eta-phase Ti4Fe2O: theory against experiment

Volume. Calculations give 12.94 Å³/atom with r2SCAN and 13.31 Å³/atom with HSE06. Measurements give 12.82 Å³/atom (diffraction).